MnP-type WP in Pnma, -0.75% uniaxial strain along [010] by DFT (r2SCAN) => lattice constant a 5.747 Å, lattice constant b 3.245 Å, lattice constant c 6.218 Å, density 12.30 g/cm³, mean distance to the nearest neighbour 2.463 Å, shortest distance from W to its first shell of neighbours 2.463 Å [measured: WP (Pnma): a = 5.717, b = 3.238, c = 6.219 Å (diffraction, on the paper's own axes); unstrained WP (MnP type, Pnma): density = 12.06 g/cm³ (direct density measurement)]
Al3 Ba2 In5 in P-4m2, +0.75% biaxial strain parallel to (001) by MACE-MPA-0 (machine-learned potential) => energy relative to the unstrained cell 0.500 meV/atom, mean in-plane stress, positive in tension 0.369 GPa
Ga3Al3P4Sb2 in P3m1 by DFT (r2SCAN) => formation energy -0.40 eV/atom
Al6 Si5 in R-3c, ε_[0001] = +2%, uniaxial by DFT (PBEsol) => electron effective mass 0.25 m_e